formula	symmetry	system	method	remark	result	experimental value
VO2 (vanadium(IV) oxide)	-	(001)-oriented slab, ≈7 Å thick, V → Nb substitution at the outermost V sites	revPBE	-	work function 3.94 eV	-
WSeS (tungsten sulfide selenide)	Cm	-	PET-OMat-S+D3(BJ) (machine-learned potential)	-	volume 18.8 Å³ per atom	-
CoNiCu	P3m1	(11-20) surface, 6.2 Å film	MACE-MPA-0 (machine-learned potential)	-	surface energy 2.17 J/m²	-
CdTiBr5Cl	-	sheet	AM05	-	electron affinity 5.47 eV	-
ordered HfS1.5Se0.5	Cm	nanosheet, layer count 2	PBE+D3(BJ)	-	mean distance to the nearest neighbour 2.561 Å; height between the outermost atoms 8.993 Å; mean spacing of the layers 5.900 Å	-
luzonite-type In3GaAs4	P-43m	-	GGA-PBEsol	-	volume 26.8 Å³ per atom	-
BiSbSeTe2	R3m	-	PBE+D3(BJ)	-	volume 30.4 Å³ per atom	-
SnPbSi3Ge5	P1	-	GFN1-xTB (tight binding)	-	shear modulus (Hill average) 31.33 GPa; Young's modulus (Hill average) 81.74 GPa; highest zone-centre vibration of the computed cell 334.2 cm⁻¹; Poisson's ratio (Hill average) 0.305; longitudinal speed of sound in a polycrystal 4.698 km/s; transverse speed of sound in a polycrystal 2.490 km/s	-
bcc gold	-	-	GGA-PBE	-	lattice constant a 3.304 Å; density 18.14 g/cm³; mean distance to the nearest neighbour 2.861 Å; mean distance from Au to its 8 nearest neighbours 2.861 Å	Au (native gold, Fm-3m): density 19.3 g/cm³
MnVP	P4/nmm	(100) face, t_film = 3.5 Å	GGA-PBE	-	density of states within about 0.2 eV of the Fermi level 1.155 states/eV per atom; spin polarisation near the Fermi level -13.40 %; largest spin moment on one atom 3.258 μB	-
alpha-zirconium	-	(11-20) face, t_film = 6.4 Å	BLYP	doubtful: the cells may differ in a second way, such as a distortion that only some of them made, so their differences needn't come from the stated change	work function 2.96 eV	Zr (hcp, P63/mmc): work function 4.1 eV (298.15 K)
ordered Si0.5Ge0.5	P3m1	neutral Ge self-interstitial (Ge_i), 32-atom simulation cell	HSE	-	calculated gap between filled and empty levels 0.000 eV	-
NiAs-type molybdenum mononitride	-	-	GGA-PBE	doubtful: it includes the strain energy of another functional's geometry	formation energy -0.32 eV per atom	MoN (phase not stated): formation enthalpy -70 kJ/mol
Cu3Au-type Rh3Hf	-	neutral Rh-site vacancy (V_Rh), 32-atom simulation cell, Rh-rich chemical potentials	PET-MAD-S 1.6 (machine-learned potential)	-	formation energy 2.31 eV	-
zincblende zinc monoselenide	F-43m	(110) face, t_film = 10.0 Å	GGA-PBEsol	-	ionization energy 5.66 eV	ionisation energy 6.82 eV ((110) face)
WTiGe2Si2	C2	(100) face, t_film = 6.2 Å	MACE-MPA-0 (machine-learned potential)	-	surface energy 1.52 J/m²	-